Computed values

[MACE-MPA-0 (machine-learned potential)] hexagonal Ga2W [P63/mmc, #194]: volume per atom = 16.4 A^3/atom
[DFT (PBEsol)] orthorhombic NiPtGe2 [Pmc21, #26], -3% uniaxial strain along [001]: volume per atom = 14.5 A^3/atom
[DFT (PBEsol)] tetragonal Co9MoTaTi [P4mm, #99]: volume per atom = 11.2 A^3/atom
[PET-OMAD-S (machine-learned potential)] rhombohedral ordered Mg0.25Zn0.75O [R3m, #160]: volume per atom = 11.8 A^3/atom
[PET-OMAD-S (machine-learned potential)] tetragonal AlGa2YN4 [I-4m2, #119]: volume per atom = 10.7 A^3/atom
[DFT (PBEsol)] MoB [I41/amd]: volume per atom = 10.2 A^3/atom [experimental value: volume = 10.23 Å³/atom (diffraction)]
[MACE-MPA-0 (machine-learned potential)] hexagonal CrWSb2 [P-6m2, #187] (remark: not the ground state; doubtful: it relaxed to a cell whose proportions differ from the given one's by over 8%): volume per atom = 19.9 A^3/atom
[rev-vdW-DF2] CaSn2ZnSe4 [P4mm]: volume per atom = 25.9 A^3/atom
[PET-OMat-S (machine-learned potential)] rhombohedral TlKO2 [R-3m, #166]: volume per atom = 16.4 A^3/atom
[GFN1-xTB (tight binding)] rhombohedral Bi2Te3 [R-3m, #166], +1% biaxial strain in the (0001) plane: volume per atom = 30.4 A^3/atom [experimental value: unstrained Bi2Te3 (R-3m): volume = 33.95 Å³/atom (diffraction)]
[MACE-MPA-0 (machine-learned potential)] trigonal YLa5O9 [P3m1, #156]: volume per atom = 16.1 A^3/atom
[DFT (PBEsol)] YAlO3 [R-3c], at 2 GPa: volume per atom = 10.0 A^3/atom [experimental value: YAlO3 (P63/mmc) at ambient pressure: volume = 12.34 Å³/atom (diffraction)]
[DFT (PBE)] orthorhombic ordered In0.5Al0.5N [Pmn21, #31], -3% biaxial strain in the (001) plane: volume per atom = 12.6 A^3/atom
[PET-OMat-S (machine-learned potential)] elpasolite ScKRb2F6 [Fm-3m, #225]: volume per atom = 19.3 A^3/atom [experimental value: volume = 18.34 Å³/atom (300 K, diffraction)]
[PET-MAD-S 1.6 (machine-learned potential)] orthorhombic Ag3As [Pmm2, #25], -2% biaxial strain in the (001) plane: volume per atom = 17.5 A^3/atom
[GFN1-xTB (tight binding)] trigonal AlGa5PAs5 [P3m1, #156], +1% uniaxial strain along [1-100]: volume per atom = 23.5 A^3/atom